DFT results

PET-MAD-S 1.6 (machine-learned potential) predicts that ZnMoO₄ [I4₁/a] (remark: without LO-TO splitting) has a highest zone-center phonon frequency of 863 cm-1. Measurements on ZnMoO4 (P2/c) find a highest zone-centre phonon of 878 cm⁻¹ (powder, FT-Raman).

DFT-PBEsol predicts that Ga2SeTe2 [Cc] (-1% biaxial strain in the (010) plane) has a volume of 28.5 Å³/atom.

DFT-r2SCAN gives ordered Sn₀.₄Si₀.₁Ge₀.₅ [Imm2] (remark: without LO-TO splitting) a highest zone-center phonon frequency of 357 cm-1.

DFT-PBEsol gives Ti2In [P63/mmc] a formation energy of -0.16 eV/atom.